DFT results

We ran r2SCAN meta-GGA on HgCdTe2 (Pmc21) and found that its formation energy is -0.4 eV/atom.
When CuAsS2 (Pnma) (on the lattice of CuSbS2) is calculated with HSE06 hybrid DFT, the calculated smallest direct gap is 0.602 eV.
We ran DFT (PBEsol) on CdHg2Zn2S5 (R3m, rhombohedral) and found that its lowest optical phonon at the zone centre (negative if imaginary) is 21.93 cm⁻¹ and its lattice thermal conductivity across the c axis at 300 K is 2.349 W/(m K).
We ran vdW-DF3-opt2 on NbRe3 (P42/mmc) and found that its formation energy is 0.0 eV/atom.
We ran HSE06 hybrid DFT on Li2MgZnN2 (R3m) (+3% shear strain between [11-20] and [1-100]) and found that its calculated band gap is 2.6 eV.
We ran PET-OMat-S (machine-learned potential) on ZnN6 (C2, monoclinic) ((001) plane strained biaxially by -0.8%) and found that its volume is 15 Å³/atom.
When TaNbCo6 (P4/mmm, tetragonal) is calculated with r2SCAN meta-GGA, the resistivity at 300 K is 10 μΩ cm.
When NiAuBi3 (P21/m) (+6.75% shear strain between [010] and [001]) is calculated with r2SCAN meta-GGA, the density of states within about 0.2 eV of the Fermi level is 0.421 states/eV per atom, the energy relative to the unstrained cell is 3.437 meV/atom and the shear stress is 0.723 GPa.
We ran DFT (PBEsol) on RbLaTl2Br6 (R3, rhombohedral) and found that its hole mass (harmonic mean over directions) is 1.191 m_e.
We ran optB88-vdW on PbHgSe2 (P3m1, trigonal) and found that its formation energy is -0.3 eV/atom.
When Mg2SnSiN4 (I-42m) (at 2 GPa) is calculated with DFT (PBEsol) (remark: without LO-TO splitting), the highest zone-center phonon is 785 cm-1.
We ran HSE06 hybrid DFT on In4NPSbAs (I-4, tetragonal) and found that its formation energy is -0.1 eV/atom.
When YLuAl2 (P4/mmm, tetragonal) is calculated with HSE06 hybrid DFT, the calculated band gap is 0.0 eV.
We ran r2SCAN meta-GGA on La4Al4SeS (C2/m, monoclinic) and found that its volume is 26 Å³/atom.
We ran optB86b-vdW on RbAgC2 (P4/mmm, tetragonal) (remark: without LO-TO splitting) and found that its highest zone-center phonon is 1969 cm-1. As measured, it has a highest zone-centre phonon of 1961 cm⁻¹ (powder, Raman).
We ran HSE12s on Pd2CuGa (P4/mmm) and found that its volume is 14 Å³/atom.